First-principles data

Calculations on B20 RuGe with DFT (PBE) (remark: doubtful: the gap is so narrow that the bands may be crossed or inverted) yield a calculated E$_{g}$ (direct) of 0.255 eV. Measurements on it find a band gap of 0.15 eV (B20 cubic, ceramic, electrical resistivity).
Calculations on Sc$_{2}$InN$_{3}$ (P$\bar{3}$m1, #164) with DFT (PBEsol) yield a calculated E$_{g}$ (direct) of 2.057 eV.
With HSE06@PBE, we obtain for Zn$_{6}$SeS$_{2}$Te$_{3}$ (P31m, #157) (-0.8% biaxial strain in the (0001) plane) a calculated E$_{g}$ (direct) of 1.181 eV.
With DFT (PBEsol), we obtain for ScGe$_{2}$TaO$_{6}$ (Fm$\bar{3}$m, #225) (at 4.5 GPa) a calculated E$_{g}$ (direct) of 1.713 eV.